PBEsol0 run on NaCuMnTe₂ (P3m1) finished: theoretical Eg = 2.3 eV
HSE run on AlB2-type CaSi₂ finished: formation energy = -0.2 eV atom⁻¹ [lab value: CaSi2 (6-layer polytype, R-3m): formation enthalpy -113.4 kJ/mol (powder, 298 K, Knudsen effusion mass spectrometry and microbalance)]
SevenNet-l3i5 (machine-learned potential) run on BaAuP (I4̄m2) finished: cell volume per atom = 27 Å^3/atom
SCAN run on CeCoGeH (P4/nmm) finished: density of states N(E) averaged over approximately EF ± 0.4 eV = 2.475 states/eV per atom
r²SCAN run on CsRbCaMgSb₂ (Pm), 2:2 superlattice finished: density = 3.745 g cm⁻³, mean nearest-neighbor separation = 3.340 angstrom, a-axis length = 8.776 angstrom, b-axis length = 5.156 angstrom, lattice constant c = 10.31 angstrom, angle β between the conventional lattice vectors a and c = 90.14 °
PET-MAD-S 1.6 (machine-learned potential) run on ordered NaSr₀.₅Ca₀.₅Sb (P4̄m2), 1:1 superlattice finished: G_Hill = 16.49 GPa, modulus of elasticity (Hill average) = 41.20 GPa, Poisson's ratio (Hill) = 0.249, speed of sound (longitudinal, polycrystalline) = 3.862 km/s, polycrystalline transverse sound velocity = 2.232 km/s, Debye temperature derived from elastic moduli = 225.8 K
GGA-PBEsol run on cubic Laves phase ScAl₂ finished: density of states N(E) averaged over approximately EF ± 0.4 eV = 0.566 states/eV per atom, G_Hill = 73.60 GPa, modulus of elasticity (Hill average) = 174.6 GPa, elastic constant C11 = 199.3 GPa, elastic constant C12 = 39.45 GPa, elastic constant C44 = 69.65 GPa
GGA-PBEsol run on ScNi (Pm3̄m) finished: formation energy = -0.5 eV atom⁻¹ [lab value: formation enthalpy -89.3 kJ/mol (give or take 0.024, by direct synthesis calorimetry)]
DFT-LDA run on Pd₄CoNi (P4/nmm) finished: density of states N(E) averaged over approximately EF ± 0.4 eV = 1.350 states/eV per atom, spin polarisation of the electronic states near the Fermi level = -49.83 %, maximum local spin moment = 1.934 μ_B
GGA-PBEsol run on ordered Zr₀.₅Ti₀.₅MnCoGa (P4̄m2), 2:2 superlattice finished: density = 8.155 g cm⁻³, mean nearest-neighbor separation = 2.541 angstrom, a-axis length = 4.173 angstrom, lattice constant c = 11.84 angstrom, average distance from Ti to its 8 nearest neighbors = 2.523 angstrom, average distance from Zr to its 8 nearest neighbors = 2.595 angstrom
HSE06+D3 run on PNBrCl (Cm), 1:1 superlattice finished: conduction-band effective mass = 2.62 mₑ
SevenNet-l3i5 (machine-learned potential) run on Fe₂Co₂Ni₃Pd₃ (Pm), 1:1 superlattice finished: G_Hill = 55.00 GPa, modulus of elasticity (Hill average) = 146.8 GPa, Poisson's ratio (Hill) = 0.335, speed of sound (longitudinal, polycrystalline) = 4.805 km/s, polycrystalline transverse sound velocity = 2.396 km/s, Debye temperature derived from elastic moduli = 344.3 K
HSE run on WB₂ (R3̄m) finished: density of states N(E) averaged over approximately EF ± 0.4 eV = 0.122 states/eV per atom
HSE run on CsNaZn2P2 (P4mm) finished: a-axis length = 4.130 angstrom, lattice constant c = 8.715 angstrom, density = 3.894 g cm⁻³, mean nearest-neighbor separation = 2.742 angstrom, average distance from P to its 4 nearest neighbors = 2.516 angstrom
GAM run on FeNi₂W (P4/mmm) finished: cell volume per atom = 12 Å^3/atom
r²SCAN run on LiNbFeSn (F4̄3m) finished: a-axis length = 6.120 angstrom, density = 7.951 g cm⁻³, mean nearest-neighbor separation = 2.650 angstrom, average distance from Nb to its 8 nearest neighbors = 2.650 angstrom